| compound | space group | system | method | result | observed |
|---|---|---|---|---|---|
| Sn3AuBa | I4mm | V_Sn[0] defect, Sn-rich | DFT (r2SCAN) | defect formation enthalpy ΔH_f 0.75 eV | - |
| Ba6Y2Al4O15 | P2/c | - | hybrid DFT (HSE06) | computed E_gap 5.55 eV | - |
| BiNiO4 | I41md | (100) surface | r²SCAN+U+rVV10 | VBM depth below vacuum 7.32 eV | - |
| MgTiPt2 | Fm-3m | (110) surface | RPBE | O adsorption energy (RPBE) -1.02 eV | - |
| MnW5B18 | P3m1 | - | DFT (r2SCAN) | heat of formation -0.25 eV per atom | - |
| BaLa3Sc4O11(OH) | Pm | - | hybrid DFT (HSE06) | heat of formation -3.38 eV per atom | - |
| OsCs4O4 | C2/m | - | DFT (r2SCAN) | D_calc 5.82 g/cm3; energy above the lowest-energy combination of other phases -48 meV atom⁻¹; cohesive energy of the solid 3.88 eV per atom | - |
| (10-10)-oriented Ti2SiN surface | P63/mmc | - | RPBE | H adsorption energy (RPBE) -0.11 eV | - |
| Zn16AgY2 | R3m | - | DFT (r2SCAN) | average volume per atom 15.6 Å³ per atom | - |
| (104)-oriented Hg3Ti5 surface | P4/mmm | - | DFT (r2SCAN) | specific surface energy 1.50 J m⁻² | - |
| germanium(II) iodide (GeI2) | R-3m | - | r²SCAN+rVV10 | heat of formation -0.30 eV per atom | GeI2 (P-3m1): formation enthalpy = -88.002 kJ/mol (298 K) |
| (10-10)-oriented Rh2Ge3 surface | P63/mmc | - | DFT (r2SCAN) | specific surface energy 1.09 J m⁻² | - |
| LiNb7O12 | P21/c | - | DFT (r2SCAN) | heat of formation -2.59 eV per atom | - |
| TaCuO3 | C2/m | - | hybrid DFT (HSE06) | computed minimum direct band gap 2.93 eV | TaCuO3 (R-3c): band gap = 2.23 eV (powder, diffuse reflectance) |
| calcium pyroselenite (CaSe2O5) | Pbca | - | hybrid DFT (HSE06) | average volume per atom 15.6 Å³ per atom | volume = 14.98 Å³/atom (diffraction) |
| InAsS3 | Cmc21 | Li_i defect | r²SCAN+rVV10, against HSE06's band edges | E_C − E_D 0.14 eV; acceptor level position above E_v 1.36 eV; deepest defect level measured from the nearest band edge 0.14 eV | - |